formula  symmetry  case  theory  remark  cell volume per atom [Å3/atom]  experiment
FeCo3Ga4  P4/mmm  -  DFT-HSE06  doubtful: the cell isn't fully relaxed  12.8  -
KPbSb  P6_3mc  -  DFT (LDA)  -  34.9  -
In2NiPd  P4/mmm  -  PET-OMat-S (machine-learned potential)  -  16.8  -
Cr3FeMo2  R-3m  at 12 GPa  DFT-HSE06  -  11.9  -
GeTiZr  I4/mmm  -  DFT (LDA)  -  17.1  -
Hf3S2Se2Te2  P3m1  -  r2SCAN+D3(BJ)  -  26.0  -
ordered BaSe0.25Te0.75  Cmmm  +1.6% biaxial strain in the (001) plane  SevenNet-0 (machine-learned potential)  -  42.0  -
BrOSr  C2/m  at 3 GPa  HSE06+D3  -  21.6  -
alpha-Ti  P63/mmc  -  WC  -  16.8  volume 17.66 Å³/atom (diffraction)
CdMgSe3Zn  Imm2  -  r2SCAN+SOC  -  25.9  -
AlCd2NaS4  I-42m  -  DFT-HSE06  -  24.2  -
B3Ti  C2/m  -  HSE03+SOC  -  8.4  -
AcO6ScTe  P312  +1% uniaxial strain along [0001]  revTPSS  -  15.0  -
Cu3Ni  Pmmm  -  PET-OMat-S (machine-learned potential)  -  11.5  -
CoMn  Pm-3m  +3.6% biaxial strain in the (110) plane  DFT-r2SCAN  -  12.0  -
In3GaAl2N6  P3m1  +1.2% biaxial strain in the (0001) plane  optPBE-vdW  -  13.8  -
LiH2N  P-421m  -  DFT (LDA)  -  6.6  LiH2N (I-4): volume 8.13 Å³/atom (diffraction)
C4Nb2SiTi  P3m1  -  DFT-r2SCAN  -  13.0  -
AcClS  F-43m  +0.5% biaxial strain in the (111) plane  DFT-HSE06  -  29.1  -
HfMg2Pt4ScSr2  C222  -  PET-OMat-S (machine-learned potential)  -  22.8  -
MgZr  P-3m1  -  PET-OMat-S (machine-learned potential)  -  23.3  -
As2B2GaN  P3m1  at 3 GPa  DFT-PBEsol  -  12.8  -
Ba2PbS3  P-3m1  -  DFT-r2SCAN  -  30.9  -
ordered Sc0.25Al0.75N  Pm  +2% biaxial strain in the (100) plane  vdW-DF2  -  12.2  -
CaTiCu2Ge  I-4m2  -  DFT-HSE06  -  17.9  -
stannite-type Cu2HgSnTe4  -  +2.25% biaxial strain in the (001) plane  DFT (LDA)  -  28.8  -
AlAsCd2N4  Pmn2_1  -  DFT-r2SCAN  -  12.9  -
IrSn8Zn3  Pm-3m  -  DFT-r2SCAN  -  23.9  -
ZnNbCu4  F-43m  -  DFT-r2SCAN  -  13.0  -
CGe3Si2  I-4m2  +0.5% biaxial strain in the (001) plane  DFT-PBEsol  -  18.0  -
Hf2MnFeRu4  I4/mmm  -  r2SCAN+rVV10  -  15.0  -
AlB4Ta  P6/mmm  -  HSE12s  -  8.7  -